InGaSeTe in R3m, -1.5% biaxial strain in the (0001) plane; PBE+D3(BJ); V/N 29.0 A^3/atom
K2TlIn in F-43m, No. 216, [110] axis strained by -2.4%, remaining dimensions unchanged; PET-MAD-S 1.6 (machine-learned potential); energy relative to the unstrained structure 1.830 meV/atom; stress along the uniaxial loading direction (positive for tension) -0.795 GPa
Sc5RuN6 in P-3m1, No. 164; AM05 (remark: doubtful: it includes the strain energy of another functional's geometry); ΔHf -1.80 eV atom⁻¹
cesium (Cs) in Im-3m, No. 229; revPBE; N(E) within ~0.2 eV of EF 1.280 states/eV per atom; mean Fermi velocity ⟨vF⟩ 5.312 10⁵ m/s
WMoSSe3 in Cm, -0.8% biaxial strain in the (100) plane; PBE+D3(BJ); V/N 19.0 A^3/atom
EuHgSe2 in Pmc2_1, No. 26; PBE+U; V/N 29.1 A^3/atom
CaPd2P2 in I4/mmm, No. 139, +3% equibiaxial strain in (001); r²SCAN; calculated energy band gap 0.00 eV [expt.: unstrained CaPd2P2 (ThCr2Si2 type, I4/mmm): band gap = 0 eV (a metal, no gap)]
Sr2HfPbO6 in P4/mmm, No. 123; SevenNet-l3i5 (machine-learned potential); ΔHf -2.49 eV atom⁻¹
Ga3AlN2P2 in Cm, No. 8, strained +2.25% in shear between [010] and [100]; SCAN; calculated energy band gap 0.00 eV
AgCuPdBi in F-43m; WC; lowest zone-center optical phonon frequency (negative if imaginary) 93.00 1/cm
LaCeRu2Sn2 in P-6m2, No. 187; r²SCAN; N(E) within ~0.4 eV of EF 0.989 states/eV per atom
LuAl2BO6 in R32, No. 155; HSE06@PBE; calculated minimum direct band gap 5.525 eV
Hg2SeTe in P3m1, No. 156; GGA-PBE; V/N 34.2 A^3/atom
BiSbTe3 in Cm, No. 8, Cm ordering, 41% unlike pairs; PET-OMat-S+D3(BJ) (machine-learned potential); V/N 33.0 A^3/atom
Co2PdFe in P2_1/m, No. 11; GGA-PBEsol; a 5.160 Å; cell length b 2.594 Å; cell length c 7.487 Å; D_calc 9.860 g/cc; average nearest-neighbor distance 2.457 Å; ∠(a, c) of the conventional cell 109.6 °
TiCoNi2Al2 in P3m1, +3% biaxial strain in the (0001) plane, other dimensions held; GGA-PBEsol; N(E) within ~0.2 eV of EF 0.829 states/eV per atom; energy relative to the unstrained structure 28.50 meV/atom; average in-plane stress (tensile positive) 11.65 GPa
Sr2HfTaO6 in P4/mcc, No. 124; GGA-PBE; V/N 13.6 A^3/atom
W2Mo2S3Te5 in Pm, No. 6, uniaxial strain ε = +1.5% along [100]; r²SCAN+D3(BJ); a 5.922 Å; cell length b 3.379 Å; cell length c 13.93 Å; D_calc 7.710 g/cc; average nearest-neighbor distance 2.541 Å; shortest bond length from W to its first coordination sphere 2.399 Å
WMoO6 in P4mm, No. 99, +2% equibiaxial strain in (001); HSE06@PBE; calculated energy band gap 1.76 eV
Zr2Ni in I4/mcm, No. 140, -1.2% equibiaxial strain in (001); LDA; strain perpendicular to the (001) plane 1.315 %
InAlB2N4 in Pm, No. 6, (010) biaxial strain, ε∥ = +3%, ε⊥ = 0; PET-OMat-S (machine-learned potential); energy relative to the unstrained structure 24.23 meV/atom; average in-plane stress (tensile positive) 11.47 GPa
Hf2ZrS3Se3, sheet, +0.5% uniaxial strain along a shortest lattice vector; GGA-PBEsol; conduction band minimum below the vacuum level 5.15 eV
MgVAsO6 in Cm, No. 8, at p = 4.5 GPa; optB88-vdW; me* 1.23 m₀
TaCo3 in R-3m, No. 166, uniaxial strain ε = +4.5% along [0001]; GGA-PBEsol; V/N 11.8 A^3/atom [expt.: unstrained TaCo3 (R-3m): volume = 12.21 Å³/atom (diffraction)]
GdYAl4 in F-43m; GGA-PBE; net spin moment 1.27 Bohr magnetons per atom
AlCu in Pm-3m, No. 221, at p = 4 GPa; GGA-PBE; a 2.957 Å; D_calc 5.813 g/cc; average nearest-neighbor distance 2.561 Å; shortest bond length from Al to its first coordination sphere 2.561 Å; longest Al bond length in the first coordination shell 2.561 Å; ΔV/V0 -2.937 % [expt.: AlCu (body-centered orthorhombic) at ambient pressure: density = 5.13 g/cm³]
Ti5CN4 in I4/m, No. 87; GFN1-xTB (tight binding); V/N 9.3 A^3/atom
K2AgI3 in P-3m1, No. 164; GGA-PBEsol; me* 0.28 m₀
CoPd in R-3m, No. 166, [0001] axis strained by +2.25%, remaining dimensions unchanged; GGA-PBE; average nearest-neighbor distance 2.680 Å; shortest bond length from Co to its first coordination sphere 2.680 Å; longest Co bond length in the first coordination shell 2.687 Å
SnGeO4 in P-3m1, No. 164; r²SCAN (remark: doubtful: it includes the strain energy of another functional's geometry); ΔHf -1.59 eV atom⁻¹
MnNi2 in P-3m1, No. 164; PET-OMat-S (machine-learned potential); shear modulus (VRH average) 90.61 GPa; isotropic Young's modulus in the Voigt–Reuss–Hill (VRH) scheme 232.4 GPa; C11 334.9 GPa; C12 137.9 GPa; C13 78.14 GPa; C33 348.9 GPa
AlTaO4 in I-4m2, -3% biaxial strain in the (001) plane; r²SCAN; energy relative to the unstrained structure 26.38 meV/atom; average in-plane stress (tensile positive) -12.06 GPa